DFT results

YCuZnGa₂ in I4mm, no. 107 by r2SCAN => DOS within ~0.2 eV of EF 0.354 states/eV per atom
NiPdAu7 in P-31m by LDA => DOS within ~0.4 eV of EF 0.578 states/eV per atom
p-chloranil (C₆Cl₄O₂), at 1.5 gigapascals by rVV10 => V/N 15.1 Å³/atom [measured: C6Cl4O2 (P21/c) at ambient pressure: volume 17.01 Å³/atom (100 K, diffraction)]
Hf₃Zr₃CoSb₂ in P6̄2m, no. 189 by LDA (remark: doubtful: it includes the strain energy of another functional's geometry) => ΔHf -0.61 eV per atom
Pb₂AgCuS₂F₂ in P4̄m2, no. 115 by PBEsol => computed band gap 1.21 eV
Nb₂CrFe₃ in P6₃/mmc, no. 194, -1.2% [0001] uniaxial strain by PBEsol+DMFT => largest long-lived d-shell local moment in the paramagnetic state 0.444 μB, maximum equal-time d-shell moment 2.004 μB, quasiparticle mass enhancement factor m*/mb 1.439
HfSi₃C₂Ge₂ in P4̄m2, no. 115 by SevenNet-l3i5 (machine-learned potential) (remark: without LO-TO splitting) => highest optical phonon frequency at Γ 843 cm^-1
Cd₂SSe, 2D sheet by LDA (remark: without LO-TO splitting) => highest optical phonon frequency at Γ 233 cm^-1